Measurements on SnS (Pnma) find a bulk modulus of 36.6 GPa (synchrotron powder XRD under pressure). With r2SCAN+rVV10, we obtain for alpha-tin(II) sulfide a bulk modulus B0 of 33 GPa.

With r2SCAN+rVV10, we obtain for La6BiS4 (No. 63) a bulk modulus B0 of 71 GPa.

With r²SCAN, we obtain for LiNi9O10 (No. 2) a bulk modulus B0 of 204 GPa.

Calculations on MgHf2O5 (No. 63) with r²SCAN yield a bulk modulus B0 of 161 GPa.

Calculations on lanthanum monosilicide (No. 63) with r²SCAN yield a bulk modulus B0 of 71 GPa.

With r2SCAN+U, we obtain for KV4O9 (Pc) a bulk modulus B0 of 34 GPa.

With r²SCAN, we obtain for Hg8Cd3WTe8S4 (No. 8) a bulk modulus B0 of 39 GPa.

With r²SCAN, we obtain for Sc16RuMo7O48 (No. 69) a bulk modulus B0 of 196 GPa.

With r2SCAN+rVV10, we obtain for SiSe2 (I-42d) a bulk modulus B0 of 28 GPa.

Measurements on RbBr (Fm-3m) find a bulk modulus of 13 GPa (rocksalt, 293 K). Calculations on rock-salt rubidium bromide with r²SCAN yield a bulk modulus B0 of 14 GPa.

Calculations on CuMg2InSe4 (No. 121) with r²SCAN yield a bulk modulus B0 of 54 GPa.

Experimentally, SnO2 (rutile, P42/mnm) has a bulk modulus of 218 GPa (K' fixed at 7). Calculations on stannic oxide (No. 164) with r²SCAN yield a bulk modulus B0 of 56 GPa.

Calculations on RhPt2Bi4 (No. 12) with r²SCAN yield a bulk modulus B0 of 88 GPa.

With r²SCAN, we obtain for Mn7GaN (P4mm) a bulk modulus B0 of 89 GPa.

With r2SCAN+rVV10, we obtain for Bi3Se2S2 (No. 12) a bulk modulus B0 of 38 GPa.

Calculations on Li2Mn2Si4O11 (No. 2) with r2SCAN+U yield a bulk modulus B0 of 78 GPa.

With r²SCAN, we obtain for HfTaB3 (No. 63) a bulk modulus B0 of 277 GPa.

Calculations on Ti3Al7 (No. 12) with r²SCAN yield a bulk modulus B0 of 117 GPa.

Calculations on CaLu2ZrN4 (No. 42) with r²SCAN yield a bulk modulus B0 of 157 GPa.

With r2SCAN+rVV10, we obtain for Sr2GaSe4 (No. 14) a bulk modulus B0 of 39 GPa.

Calculations on NdGaTe2 (No. 11) with r2SCAN+rVV10 yield a bulk modulus B0 of 54 GPa.

With r2SCAN+rVV10, we obtain for beta-sodium trioxovanadate(V) (No. 62) a bulk modulus B0 of 43 GPa.

Calculations on NbAg8Ge7Si8P24 (No. 8) with r²SCAN yield a bulk modulus B0 of 86 GPa.

With r2SCAN+rVV10, we obtain for CaNdBi (I4/mmm) a bulk modulus B0 of 40 GPa.

With r²SCAN, we obtain for Y2TiN (No. 71) a bulk modulus B0 of 76 GPa.

Calculations on MgZnTeS (No. 156) with r2SCAN+rVV10 yield a bulk modulus B0 of 54 GPa.

With r²SCAN, we obtain for LiPd2Cu5 (No. 55) a bulk modulus B0 of 139 GPa.

Calculations on MnCoGe4 (No. 87) with r²SCAN yield a bulk modulus B0 of 100 GPa.

Calculations on wolframite-type scandium orthotantalate with r²SCAN yield a bulk modulus B0 of 191 GPa.

With GGA-PBEsol, we obtain for Zr31TiN32 (No. 221) a bulk modulus B0 of 271 GPa.

Experimentally, Cr2AlC (P63/mmc) has a bulk modulus of 166 GPa (anvil cell compression). With GGA-PBEsol, we obtain for chromium aluminium carbide MAX phase (No. 194) a bulk modulus B0 of 203 GPa.

Calculations on Nb3W5 (No. 160) with r²SCAN yield a bulk modulus B0 of 264 GPa.